When clinopyroxene magnesium metagermanate is calculated with DFT (r2SCAN), the α$_{V}$/3 at 300 K is 8.0 ppm/K, the average linear thermal expansion coefficient between 300 and 1000 K is 9.8 ppm/K, the full-QHA average linear expansion coefficient α at 300 K is 8.3 ppm/K, the thermodynamic Gruneisen parameter (300 K) is 1.05, the thermal pressure coefficient γ$_{V}$ at 300 K is 2.8 MPa/K and the zero-point volume expansion is 0.90 % of volume. Experiment gives MgGeO3 (R-3) a linear thermal expansion coefficient of 7.77 10⁻⁶/K (333 K, X-ray powder diffraction). When orthorhombic copper germanide is calculated with DFT (r2SCAN), the α$_{V}$/3 at 300 K is 18.9 ppm/K, the full-QHA average linear expansion coefficient α at 300 K is 22.0 ppm/K, the electronic contribution to the thermal expansion coefficient is 0.1 ppm/K, the thermodynamic Gruneisen parameter (300 K) is 2.47, the thermal pressure coefficient γ$_{V}$ at 300 K is 7.9 MPa/K and the zero-point volume expansion is 0.61 % of volume. We ran DFT (r2SCAN) on ZrGeO4 (I41/a) and found that its α$_{V}$/3 at 300 K is 4.8 ppm/K, its average linear thermal expansion coefficient between 300 and 1000 K is 6.2 ppm/K, its full-QHA average linear expansion coefficient α at 300 K is 4.9 ppm/K, its thermodynamic Gruneisen parameter (300 K) is 1.13, its thermal pressure coefficient γ$_{V}$ at 300 K is 3.2 MPa/K and its zero-point volume expansion is 0.65 % of volume. When indium gallium nitride (In$_{3}$GaN$_{4}$) (Cm, No. 8) is calculated with DFT (r2SCAN), the α$_{V}$/3 at 300 K is 4.2 ppm/K, the average linear thermal expansion coefficient between 300 and 1000 K is 5.6 ppm/K, the full-QHA average linear expansion coefficient α at 300 K is 4.3 ppm/K, the thermodynamic Gruneisen parameter (300 K) is 0.85, the thermal pressure coefficient γ$_{V}$ at 300 K is 1.9 MPa/K and the zero-point volume expansion is 0.62 % of volume. When 2H-niobium diselenide is calculated with r²SCAN+rVV10, the α$_{V}$/3 at 300 K is 8.4 ppm/K, the average linear thermal expansion coefficient between 300 and 1000 K is 7.8 ppm/K, the full-QHA average linear expansion coefficient α at 300 K is 8.9 ppm/K, the electronic contribution to the thermal expansion coefficient is -0.7 ppm/K, the thermodynamic Gruneisen parameter (300 K) is 0.46 and the thermal pressure coefficient γ$_{V}$ at 300 K is 0.82 MPa/K. When intermetallic ScNiGa$_{2}$ (Cmcm, No. 63) is calculated with DFT (r2SCAN), the α$_{V}$/3 at 300 K is 12.4 ppm/K, the average linear thermal expansion coefficient between 300 and 1000 K is 13.0 ppm/K, the full-QHA average linear expansion coefficient α at 300 K is 13.2 ppm/K, the thermodynamic Gruneisen parameter (300 K) is 1.69, the thermal pressure coefficient γ$_{V}$ at 300 K is 4.3 MPa/K and the zero-point volume expansion is 0.51 % of volume. When CoGa3 (P42/mnm) is calculated with DFT (r2SCAN), the α$_{V}$/3 at 300 K is 9.7 ppm/K, the average linear thermal expansion coefficient between 300 and 1000 K is 10.6 ppm/K, the full-QHA average linear expansion coefficient α at 300 K is 10.3 ppm/K, the electronic contribution to the thermal expansion coefficient is 0.2 ppm/K, the thermodynamic Gruneisen parameter (300 K) is 1.24 and the thermal pressure coefficient γ$_{V}$ at 300 K is 3.2 MPa/K. When YB4 (P4/mbm) is calculated with DFT (r2SCAN), the α$_{V}$/3 at 300 K is 5.5 ppm/K, the average linear thermal expansion coefficient between 300 and 1000 K is 7.6 ppm/K, the full-QHA average linear expansion coefficient α at 300 K is 5.6 ppm/K, the thermodynamic Gruneisen parameter (300 K) is 1.25, the thermal pressure coefficient γ$_{V}$ at 300 K is 2.9 MPa/K and the zero-point volume expansion is 1.01 % of volume. Experiment gives it a linear thermal expansion coefficient of 7.68 10⁻⁶/K (ceramic, 293 to 1273 K, quasi-isotropic mean, pressed and sintered). We ran DFT (r2SCAN) on zirconium aluminum carbide (Zr$_{2}$Al$_{4}$C$_{5}$) (R-3m, No. 166) and found that its α$_{V}$/3 at 300 K is 6.0 ppm/K, its average linear thermal expansion coefficient between 300 and 1000 K is 7.5 ppm/K, its full-QHA average linear expansion coefficient α at 300 K is 6.1 ppm/K, its thermodynamic Gruneisen parameter (300 K) is 1.40, its thermal pressure coefficient γ$_{V}$ at 300 K is 3.4 MPa/K and its zero-point volume expansion is 0.75 % of volume.